DFT results

- CdTiGa2 (P4/mmm): DFT (PBEsol) average volume per atom 16.3 A^3/atom
- Sn2Ir (Fm-3m): PET-MAD-S 1.6 (machine-learned potential) average volume per atom 21.6 A^3/atom; vs experiment: volume = 21.22 Å³/atom (diffraction)
- Ru3Nb (I4/mmm): MS1 average volume per atom 14.5 A^3/atom
- LiSrSeF (P4/nmm): PET-MAD-S 1.6 (machine-learned potential) average volume per atom 19.2 A^3/atom
- AlAu2Zr (P6_3/mmc), under biaxial strain of -1.6% in the (0001) plane: MACE-MPA-0 (machine-learned potential) average volume per atom 18.3 A^3/atom
- Pt2VS6 (R-3), AFM, alternating (10-11) planes: r2SCAN+rVV10 average volume per atom 18.7 A^3/atom
- Ru (ruthenium), under biaxial strain of -1.6% in the (0001) plane: DFT-LDA average volume per atom 12.7 A^3/atom; vs experiment: unstrained Ru (P63/mmc): volume = 13.57 Å³/atom (diffraction)
- GaIn5N3As3 (Cm): MACE-MPA-0 (machine-learned potential) average volume per atom 21.0 A^3/atom
- hexagonal WC (P-6m2), -0.75% biaxial strain in the (11-20) plane: DFT (PBEsol) average volume per atom 10.2 A^3/atom; vs experiment: unstrained WC (P-6m2): volume = 10.32 Å³/atom (diffraction)
- LaY5As6 (C2/m), +1% biaxial strain in the (010) plane: DFT (PBEsol) average volume per atom 24.9 A^3/atom
- GeSi4C2 (R3m), under biaxial strain of +1% in the (0001) plane: PET-OMAD-S (machine-learned potential) average volume per atom 14.5 A^3/atom
- PbSnSeTe (Pmm2), -1.2% biaxial strain in the (001) plane: SOGGA average volume per atom 28.8 A^3/atom
- MgCd2HgSe4 (P3m1): HSE06 hybrid DFT average volume per atom 28.5 A^3/atom
- SnCu6Sr2 (C2/m): HSE06 hybrid DFT average volume per atom 19.2 A^3/atom
- Sc2S3 (Fddd), -0.8% uniaxial strain along [001]: r2SCAN meta-GGA average volume per atom 21.3 A^3/atom
- InGa2PAs2 (Imm2): r2SCAN meta-GGA average volume per atom 23.7 A^3/atom